First-principles data

Task: estimate the r²SCAN result for monoclinic Ba1 Cu4 O8 Rb2 (C2/m, #12).
Answer: mean atomic volume 16.9 Å³/atom

Q: What does r²SCAN give for tetragonal Ag1 O6 Pt2 (P42/mnm, #136)?
A: The mean atomic volume is 11.2 Å³/atom.

Q: What does r²SCAN give for Ga7RhTi8O28 (P1)?
A: The mean atomic volume is 12.6 Å³/atom.

Q: What does r²SCAN give for tetragonal Ag5 Mg3 (P-4m2, #115)?
A: The mean atomic volume is 17.8 Å³/atom.

Task: estimate the r²SCAN+rVV10 result for tetragonal Nb5 Sb1 Se3 (P42/m, #84) (spin-paired calculation).
Answer: mean atomic volume 19.3 Å³/atom

Q: What does r²SCAN give for orthorhombic Cd1 In2 S8 Zr2 (Imm2, #44)?
A: The mean atomic volume is 23.9 Å³/atom.

Task: estimate the PBEsol result for La2BN3 (C2/m).
Answer: mean atomic volume 14.3 Å³/atom

Q: What does r²SCAN give for trigonal Ba1 Mg2 N2 (P-3m1, #164)?
A: The mean atomic volume is 15.7 Å³/atom.

Task: estimate the HSE06+D3 result for monoclinic B17 N18 Ta1 (Cm, #8).
Answer: mean atomic volume 9.1 Å³/atom

Q: What does r²SCAN+rVV10 give for rhombohedral P1 Te2 Ti2 (R-3m, #166)?
A: The mean atomic volume is 22.1 Å³/atom.

Q: What does r²SCAN give for rhombohedral Bi1 Na12 Nb3 O16 (R3m, #160)?
A: The mean atomic volume is 12.3 Å³/atom.

Task: estimate the r²SCAN result for monoclinic Li2 O5 Si2 (P2/c, #13).
Answer: mean atomic volume 11.6 Å³/atom
In experiments on Li2 O5 Si2 (Ccc2), the volume is 11.23 Å³/atom (293 K, diffraction).

Task: estimate the r²SCAN result for Zr4C3O2 (R-3m).
Answer: mean atomic volume 12.6 Å³/atom

Task: estimate the r²SCAN result for orthorhombic Ga1 Ge1 Ti4 (Pmma, #51).
Answer: mean atomic volume 15.8 Å³/atom

Task: estimate the PBEsol result for alpha-quartz SiO2 (P3221).
Answer: mean atomic volume 12.8 Å³/atom
In the lab, it shows a volume of 12.55 Å³/atom (diffraction).

Task: estimate the r²SCAN+U result for Mg3Ni4MnO8 (I4/mmm).
Answer: mean atomic volume 9.4 Å³/atom